## MgTl2Cl4 in I4/mmm, tetragonal
DD-RSH-CAM with spin-orbit coupling results
computed band-gap energy: 5.78 eV

## Ag2BaGeS4 in I-42m, tetragonal
r2SCAN+rVV10 results
computed band-gap energy: 0.99 eV
measured: band gap 2.02 eV (powder, UV-Vis-NIR diffuse reflectance)

## Zn3AsI3 in Amm2, orthorhombic
hybrid DFT (HSE06) results
computed band-gap energy: 2.33 eV

## ScCaGe in I4/mmm, tetragonal
DFT (r2SCAN) results
computed band-gap energy: 0.00 eV

## Lu2Co4B4C2H in Amm2, orthorhombic, ISPIN = 1
DFT (r2SCAN) results
computed band-gap energy: 0.00 eV

## In2BaGeTe6 in C2/m, monoclinic
r2SCAN+rVV10 results
computed band-gap energy: 0.52 eV

## Al3ScO6 in R3, rhombohedral
hybrid DFT (HSE06) results
computed band-gap energy: 7.15 eV

## InK2O in P-3m1, trigonal
hybrid DFT (HSE06) results
computed band-gap energy: 0.00 eV

## Ta3Ru2CuSn3 in Cc
DFT (r2SCAN) results
computed band-gap energy: 0.70 eV

## vacancy-ordered double perovskite SnRb2Br6 in Fm-3m, cubic
r2SCAN+rVV10 results
computed band-gap energy: 1.54 eV

## Lu2O2(SO4) in I-42m
hybrid DFT (HSE06) results
computed band-gap energy: 6.97 eV

## InLaS2 in R-3m, rhombohedral
hybrid DFT (HSE06) results
computed band-gap energy: 1.98 eV

## SnCaO3 in Pnma, orthorhombic, start: r²SCAN
GW (G0W0@r2SCAN) results
computed band-gap energy: 4.76 eV
measured: band gap 4.4 eV (orthorhombic perovskite)

## PbCdF6 in R-3
hybrid DFT (HSE06) results
computed band-gap energy: 4.30 eV

## SnFeLiO4 in Imma, orthorhombic
r2SCAN+U results
computed band-gap energy: 2.04 eV

## CdCl2 in Pnnm, orthorhombic
hybrid DFT (HSE06) results
computed band-gap energy: 4.09 eV
measured: CdCl2 (phase not stated): band gap 6.7 eV (35 K, approximate, onset of interband transition above exciton peak, reflectance)